ordered MgHf0.5Ti1.5O5 (Cm); HISS; calculated widest gap near the Fermi level: 5.508 eV; calculated gap between filled and empty levels: 5.508 eV
α-Zn3P2 (P4_2/nmc), substitutional vanadium on the zinc site (site 3 of 3), 1 in every 24 substituted; evGW0@r²SCAN (remark: doubtful); calculated widest gap near the Fermi level: 0.441 eV; calculated gap between filled and empty levels: 0.441 eV; vs measured: undoped Zn3P2 (tetragonal, P42/nmc): band gap 1.5 eV (direct)
CaSc2SiN4 (Cmcm), S substituting for N (next to 1 Si), 1 in 16; HSE; calculated widest gap near the Fermi level: 2.154 eV; calculated gap between filled and empty levels: 0.000 eV
K4H2ClBr (P2/m), neutral fluorine at an interstitial site, 32-atom supercell; HSE; calculated widest gap near the Fermi level: 3.008 eV; calculated gap between filled and empty levels: 1.099 eV; net spin moment of the cell: 1 μB
ordered Ga0.8Al0.2Sb (Cm); PBE0; calculated widest gap near the Fermi level: 1.667 eV; calculated gap between filled and empty levels: 1.667 eV; vs measured: Ga0.8Al0.2Sb (alloy, F-43m): band gap 0.94 eV (300 K, cast ingot, p-type 8.6e17 to 2.8e18 cm-3, optical)
Sr2SnO4 (Cmce), substitutional vanadium on the strontium site, doped with 25% vanadium; DD-PBE0; calculated widest gap near the Fermi level: 3.687 eV; calculated gap between filled and empty levels: 3.687 eV; net spin moment of the cell: 1 μB; largest spin moment on one atom: 0.779 μB; vs measured: undoped Sr2SnO4 (Cmce): optical gap 4.6 eV (roughly, at an unstated temperature, by optical absorption)
Cs3IrF6 (C2/m), neutral oxygen at an interstitial site, 30-atom supercell; HSE; calculated widest gap near the Fermi level: 1.532 eV; calculated gap between filled and empty levels: 1.369 eV; net spin moment of the cell: 2 μB
BeZn3Te4 (P-4m2), substitutional selenium on the tellurium site (next to 2 Be and 2 Zn), 1 in every 16 substituted; mBJ; calculated widest gap near the Fermi level: 2.571 eV; calculated gap between filled and empty levels: 2.571 eV